InGaN$_{2}$, (11-20) film, film thickness ~8 Å, plane indexed on the ordered lattice, Bi replacing the outermost In atoms | HSE06@PBE | electron affinity 3.0 eV
(11$\bar{2}$0)-oriented CdSnSb$_{2}$ surface (space group R3m), film 4.7 angstroms in thickness | PBE | electron affinity 4.2 eV
(001)-oriented MgO surface, film 8.5 angstroms in thickness | PW91 | electron affinity 1.8 eV [lab value: MgO (rocksalt, Fm-3m): electron affinity 0.85 eV (300 K)]
(110)-oriented rutile-type SiO$_{2}$ surface, film 5.9 angstroms in thickness | PBE+D3(BJ) | electron affinity 4.2 eV [lab value: SiO2 (phase not stated): electron affinity 0.9 eV]
(001)-oriented Si surface, 8.2 Å thick hydrogen-passivated film | vdW-DF-cx | electron affinity 3.7 eV
(001)-oriented BaTeO$_{3}$ surface (space group P2$_{1}$/m), film 13.5 angstroms in thickness | PBEsol | electron affinity 2.7 eV
(111)-oriented beta-Mg$_{2}$Si surface, film 18.3 angstroms in thickness | PBEsol | electron affinity 3.0 eV
(0001)-oriented β-Sn$_{3}$N$_{4}$ surface, film 8.7 angstroms in thickness | r2SCAN | electron affinity 5.6 eV
(010)-oriented KSb surface (space group P2$_{1}$/c), film 7.1 angstroms in thickness | PBE | electron affinity 2.9 eV
(010)-oriented GeSiP$_{2}$ surface (space group Cm), film 6.9 angstroms in thickness | LDA | electron affinity 4.8 eV
Hf$_{3}$SSe$_{5}$ (space group R3), sheet, layer number N = 1 | LDA | electron affinity 5.2 eV
(001)-oriented CaI$_{2}$ surface (space group Pnnm), film 11.4 angstroms in thickness | LDA | electron affinity 2.7 eV
(11$\bar{2}$0)-oriented Ga$_{2}$NP surface (space group P3m1), film 3.6 angstroms in thickness | PBE | electron affinity 3.1 eV
In$_{3}$Se$_{2}$S (space group Cm), sheet, 2-layer-thick film | LDA (remark: doubtful) | electron affinity 4.7 eV
(11$\bar{2}$0)-oriented Na$_{2}$Li$_{2}$TeSe surface (space group R3m), film 4.7 angstroms in thickness | r²SCAN+D3(BJ) | electron affinity 1.7 eV
KBiS$_{2}$, (11-20) film, thickness ≈ 10 Å | PBEsol | electron affinity 3.2 eV
Cd4S2SeTe (space group Cm), (010) surface, 6.4 Å film | r2SCAN | electron affinity 3.8 eV
Tl$_{2}$ClI (space group Amm2), sheet, layer number N = 1 | LDA (remark: doubtful) | electron affinity 3.2 eV
(110)-oriented chalcopyrite MgGeAs$_{2}$ surface, film 10.6 angstroms in thickness | HSE06 | electron affinity 4.1 eV
(100)-oriented In$_{2}$AlP$_{2}$As surface (space group Imm2), film 8.3 angstroms in thickness | rev-vdW-DF2 (remark: doubtful: the k-points may have missed a band edge, or a crossing of bands) | electron affinity 4.1 eV
(110)-oriented BaSrF$_{2}$Cl$_{2}$ surface (space group Imma), film 4.3 angstroms in thickness | revTPSS | electron affinity 1.6 eV
InAs, (110) film, t ≈ 9 Å, outermost As atoms replaced with N | HSE06@PBE | electron affinity 5.1 eV
Bi$_{2}$Sb$_{2}$Se$_{3}$Te$_{3}$ (space group Pm), sheet, layer number N = 1 | HSE06+D3(BJ) (remark: doubtful) | electron affinity 4.6 eV
wurtzite AlN (space group P63mc), (11-20) surface, 9.4 Å film | PBEsol | electron affinity 3.0 eV [lab value: AlN (P63mc): electron affinity 1.9 eV]
(110)-oriented zinc-blende AlP surface (space group F$\bar{4}$3m), film 9.7 angstroms in thickness | r2SCAN | electron affinity 4.6 eV
Hf$_{3}$S$_{5}$Se (space group Cm), sheet, 2-layer-thick film | HSE06@PBE | electron affinity 4.8 eV
(101)-oriented defect stannite ZnIn$_{2}$Se$_{4}$ surface, film 5.2 angstroms in thickness | HSE06@PBE | electron affinity 4.6 eV
GeSSe (space group P2/m), sheet, layer number N = 1 | r2SCAN | electron affinity 5.8 eV
(001)-oriented Na$_{2}$Be$_{2}$O$_{3}$ surface (space group P2$_{1}$/c), film 12.3 angstroms in thickness | r2SCAN | electron affinity 1.2 eV
(110)-oriented ZnSe surface, film 8.0 angstroms in thickness | HSE06@PBE | electron affinity 3.5 eV [lab value: electron affinity 4.12 eV ((110) face, photoemission ionisation energy minus band gap)]
B3P2Sb (space group P3m1), (11-20) surface, 10.2 Å film | r²SCAN+D3(BJ) | electron affinity 4.7 eV
(100)-oriented α-PbO$_{2}$ surface, film 5.1 angstroms in thickness | PBEsol | electron affinity 6.9 eV